Compound	Symmetry	Theory	Result	measured
monoclinic Cd₃O₂F₂	P2₁/c	r2SCAN shifted to the HSE06 gap	refractive index n (λ → ∞) 1.85; electronic dielectric constant 3.41; n(589 nm) 1.93; long-wavelength birefringence 0.028; 589 nm birefringence 0.056; energy at which direct absorption first reaches 1 per micrometre 2.61 eV	-
monoclinic Bi₂GeO₅	C2/c	r2SCAN shifted to the HSE06 gap with spin–orbit coupling	refractive index n (λ → ∞) 2.21; electronic dielectric constant 4.88; n(589 nm) 2.31; long-wavelength birefringence 0.039; 589 nm birefringence 0.056; constringence 15	-
LiCrGe2O6	P21/c	r2SCAN+U shifted to the HSE06 gap	refractive index n (λ → ∞) 1.83; electronic dielectric constant 3.36; n(589 nm) 1.86; long-wavelength birefringence 0.017; 589 nm birefringence 0.019; constringence 43	-
tetragonal Li₂PaCl₆	P4₂/mnm	r2SCAN shifted to the HSE06 gap	refractive index n (λ → ∞) 1.71; electronic dielectric constant 2.93; n(589 nm) 1.73; long-wavelength birefringence 0.026; 589 nm birefringence 0.028; constringence 45	-
Rb2Np3ZrO12	R-3m	r2SCAN shifted to the HSE06 gap	refractive index n (λ → ∞) 1.99; electronic dielectric constant 3.98; n(589 nm) 2.06; long-wavelength birefringence 0.007; 589 nm birefringence 0.020; constringence 21	-
Rb2NaAsBr6	P21/c	r2SCAN+rVV10 shifted to the HSE06 gap	refractive index n (λ → ∞) 2.03; electronic dielectric constant 4.10; n(589 nm) 2.14; long-wavelength birefringence 0.005; 589 nm birefringence 0.005; constringence 12	-
RbO2H2F	P-421m	r2SCAN shifted to the HSE06 gap	refractive index n (λ → ∞) 1.44; electronic dielectric constant 2.07; n(589 nm) 1.45; long-wavelength birefringence 0.070; 589 nm birefringence 0.072; constringence 95	-
rhombohedral Bi₆GeSe₁₀	R-3m	r2SCAN+rVV10 shifted to the HSE06 gap	refractive index n (λ → ∞) 4.22; electronic dielectric constant 17.8; n(589 nm) 5.82; long-wavelength birefringence 0.198; 589 nm birefringence 1.047; energy at which direct absorption first reaches 1 per micrometre 1.29 eV	-
PbSO3	P21/m	r2SCAN shifted to the HSE06 gap with spin–orbit coupling	refractive index n (λ → ∞) 2.08; electronic dielectric constant 4.32; n(589 nm) 2.14; long-wavelength birefringence 0.040; 589 nm birefringence 0.059; constringence 22	refractive index = 2.052 (at 589 nm, immersion liquids)
triclinic CuC₄N₁₀H₁₀Cl₂	P-1	r2SCAN+rVV10 shifted to the HSE06 gap	refractive index n (λ → ∞) 1.73; electronic dielectric constant 3.00; n(589 nm) 1.76; long-wavelength birefringence 0.217; 589 nm birefringence 0.227; constringence 35	-
trigonal LiSrCeCl₆	P-31c	r2SCAN+U shifted to the HSE06 gap	refractive index n (λ → ∞) 1.62; electronic dielectric constant 2.61; n(589 nm) 1.63; long-wavelength birefringence 0.017; 589 nm birefringence 0.018; constringence 60	-
Sr2PrSbO6	P21/c	r2SCAN shifted to the HSE06 gap	refractive index n (λ → ∞) 1.88; electronic dielectric constant 3.55; n(589 nm) 1.91; long-wavelength birefringence 0.014; 589 nm birefringence 0.015; constringence 44	-
orthorhombic Na₂CuMgCl₅	Cmc2₁	r2SCAN shifted to the HSE06 gap	refractive index n (λ → ∞) 1.69; electronic dielectric constant 2.87; n(589 nm) 1.72; long-wavelength birefringence 0.004; 589 nm birefringence 0.005; constringence 44	-
tetragonal NaBaSeF	P4/nmm	r2SCAN+rVV10 shifted to the HSE06 gap	refractive index n (λ → ∞) 1.97; electronic dielectric constant 3.87; n(589 nm) 2.05; long-wavelength birefringence 0.039; 589 nm birefringence 0.045; constringence 17	-
hexagonal K₃Sb₇O₉S₃	P6₃	r2SCAN shifted to the HSE06 gap	refractive index n (λ → ∞) 2.19; electronic dielectric constant 4.82; n(589 nm) 2.38; long-wavelength birefringence 0.026; 589 nm birefringence 0.042; energy at which direct absorption first reaches 1 per micrometre 2.68 eV	-
triclinic C₁₈H₁₈N₂O₆	P-1	r2SCAN+rVV10 shifted to the HSE06 gap	refractive index n (λ → ∞) 1.72; electronic dielectric constant 2.96; n(589 nm) 1.76; long-wavelength birefringence 0.325; 589 nm birefringence 0.358; constringence 27	-
monoclinic SrAl₂GeO₆	C2/c	r2SCAN shifted to the HSE06 gap	refractive index n (λ → ∞) 1.63; electronic dielectric constant 2.66; n(589 nm) 1.65; long-wavelength birefringence 0.049; 589 nm birefringence 0.050; constringence 59	-
triclinic V₉Te₈	P1	r2SCAN shifted to the HSE06 gap	refractive index n (λ → ∞) 3.83; electronic dielectric constant 14.7; n(589 nm) 4.08; long-wavelength birefringence 0.200; 589 nm birefringence 0.377; energy at which direct absorption first reaches 1 per micrometre 0.88 eV	-
monoclinic Rb₂NaTiBr₆	C2/m	r2SCAN+U+rVV10 shifted to the HSE06 gap	refractive index n (λ → ∞) 1.81; electronic dielectric constant 3.27; n(589 nm) 1.86; long-wavelength birefringence 0.024; 589 nm birefringence 0.032; energy at which direct absorption first reaches 1 per micrometre 2.82 eV	-
triclinic HgPuH₂Cl₈	P-1	r2SCAN+rVV10 shifted to the HSE06 gap	refractive index n (λ → ∞) 1.84; electronic dielectric constant 3.40; n(589 nm) 1.90; long-wavelength birefringence 0.136; 589 nm birefringence 0.163; energy at which direct absorption first reaches 1 per micrometre 2.89 eV	-
hexagonal ordered Sr₀.₅Ca₀.₅Se	P6₃/mmc	r2SCAN+rVV10 shifted to the HSE06 gap	refractive index n (λ → ∞) 2.22; electronic dielectric constant 4.93; n(589 nm) 2.33; long-wavelength birefringence 0.050; 589 nm birefringence 0.070; constringence 15	-
monoclinic KTlSb₂O₄	C2	r2SCAN shifted to the HSE06 gap	refractive index n (λ → ∞) 2.06; electronic dielectric constant 4.24; n(589 nm) 2.15; long-wavelength birefringence 0.176; 589 nm birefringence 0.208; constringence 15	-
scottyite (BaCu₂Si₂O₇)	-	r2SCAN shifted to the HSE06 gap	refractive index n (λ → ∞) 1.76; electronic dielectric constant 3.10; n(589 nm) 1.79; long-wavelength birefringence 0.107; 589 nm birefringence 0.135; constringence 31	-
monoclinic Cs₃Tm₁₁Te₁₈	C2/m	r2SCAN+rVV10 shifted to the HSE06 gap	refractive index n (λ → ∞) 2.69; electronic dielectric constant 7.23; n(589 nm) 3.11; long-wavelength birefringence 0.112; 589 nm birefringence 0.216; energy at which direct absorption first reaches 1 per micrometre 2.04 eV	-
t-BaSnF₄	-	r2SCAN+rVV10 shifted to the HSE06 gap	refractive index n (λ → ∞) 1.77; electronic dielectric constant 3.13; n(589 nm) 1.81; long-wavelength birefringence 0.076; 589 nm birefringence 0.098; constringence 23	-
tetragonal TlMnBr₂F	P4/mmm	r2SCAN+U+rVV10 shifted to the HSE06 gap	refractive index n (λ → ∞) 2.11; electronic dielectric constant 4.46; n(589 nm) 2.20; long-wavelength birefringence 0.089; 589 nm birefringence 0.095; constringence 18	-
tetragonal CaMg₃₀NiO₃₂	P4/mmm	r2SCAN+U shifted to the HSE06 gap	refractive index n (λ → ∞) 1.70; electronic dielectric constant 2.88; n(589 nm) 1.71; long-wavelength birefringence 0.001; 589 nm birefringence 0.001; constringence 66	-
triclinic AgPbH₂Cl₈	P-1	r2SCAN+rVV10 shifted to the HSE06 gap	refractive index n (λ → ∞) 2.03; electronic dielectric constant 4.10; n(589 nm) 2.09; long-wavelength birefringence 0.377; 589 nm birefringence 0.322; energy at which direct absorption first reaches 1 per micrometre 1.71 eV	-
CeNiPuO6	P-31c	r2SCAN+U shifted to the HSE06 gap	refractive index n (λ → ∞) 2.39; electronic dielectric constant 5.72; n(589 nm) 2.60; long-wavelength birefringence 0.087; 589 nm birefringence 0.122; energy at which direct absorption first reaches 1 per micrometre 2.40 eV	-
rhombohedral BaFe₃(CO₃)₄	R3	r2SCAN+U shifted to the HSE06 gap	refractive index n (λ → ∞) 1.76; electronic dielectric constant 3.10; n(589 nm) 1.79; long-wavelength birefringence 0.188; 589 nm birefringence 0.201; constringence 42	-
rhombohedral C₁₂H₂₄N₃O₁₂Sm	R3	r2SCAN+rVV10 shifted to the HSE06 gap	refractive index n (λ → ∞) 1.62; electronic dielectric constant 2.61; n(589 nm) 1.63; long-wavelength birefringence 0.041; 589 nm birefringence 0.040; constringence 57	-
LaYNpO6	P-31c	r2SCAN shifted to the HSE06 gap	refractive index n (λ → ∞) 2.00; electronic dielectric constant 4.00; n(589 nm) 2.05; long-wavelength birefringence 0.123; 589 nm birefringence 0.132; constringence 30	-